formula & space group & system & method & remark & result & experiment \\
\hline
GeSiCSn & Pmn2_1 & - & DFT-LDA & - & DOS near EF (about ±0.2 eV) 0.286 states/eV per atom & - \\
In2TeSe & - & two-dimensional structure, strained -2% along both in-plane axes & HSE06@PBE & doubtful & E_vac − E_CBM 3.90 eV & - \\
Y3Pd4 & R-3 & uniaxial ε_[0001] = +4.5%, ε⊥ = 0 & r2SCAN meta-GGA & - & DOS near EF (about ±0.4 eV) 0.501 states/eV per atom; strain energy per atom 17.39 meV per atom; uniaxial stress σ (positive in tension) 5.699 GPa & - \\
Ge3Si & P-3m1 & -0.8% [0001] uniaxial strain & DFT (PBE) & - & lattice constant a 4.016 angstrom; c-axis lattice parameter 13.07 angstrom; mass per unit volume 4.474 g/cm³; mean nearest-neighbor separation 2.447 angstrom; distance from germanium to the closest atom in its first coordination shell 2.437 angstrom; maximum first-shell Ge–neighbour separation r_max 2.482 angstrom & - \\
ZnTe & F-43m & (001) in-plane biaxial strain of -1.5% & HSE06@PBE & - & calculated smallest direct gap 1.938 eV & unstrained ZnTe (F-43m): band gap = 2.26 eV (298 K) \\
Li2FeTe2 & P-4m2 & - & WC & not the ground state & calculated bandgap energy 0.00 eV & - \\
ScAlN2 & P4/mmm & - & DFT (PBE) & - & average volume per atom 10.2 A^3/atom & - \\
Sb8Te3Se9 & Pm & +1% [010] uniaxial strain & PET-OMat-S+D3(BJ) (machine-learned potential) & - & strain energy per atom 0.419 meV per atom; uniaxial stress σ (positive in tension) 0.470 GPa & - \\
Bi3SbTe6 & - & two-dimensional structure, strained +1.6% along both in-plane axes & r2SCAN meta-GGA & - & strain energy per atom 3.795 meV per atom; mean normal membrane stress (tension positive) 1.132 N/m & - \\
VO2 & I4/mmm & without spin polarization & DFT (PBE) & doubtful: it includes the strain energy of another functional's geometry & ΔE with respect to the FM-initialized state 87.43 meV per V atom & - \\
anatase-type ZrO2 & I41/amd & - & DFT-LDA & - & calculated smallest direct gap 4.038 eV & ZrO2 (monoclinic, P21/c): smallest direct gap = 5.3 eV (electron energy loss spectroscopy) \\
LaAlSe3 & R-3c & - & AM05 & - & CBM effective mass 0.70 m_0 & - \\
cubic CsSnCl3 & - & - & MS2 & - & K0 24 GPa & - \\
RbAgMnO3 & Pna21 & - & PBE+U & - & heat of formation -1.31 eV atom⁻¹ & - \\
2H-AlP & - & pressurized to 3 GPa & DFT (PBEsol) & without LO-TO splitting & highest Γ-point phonon frequency 450 cm^-1 & - \\
Mg2Zn3O5 & R-3m & pressurized to 9 GPa & r2SCAN meta-GGA & - & CBM effective mass 0.30 m_0 & - \\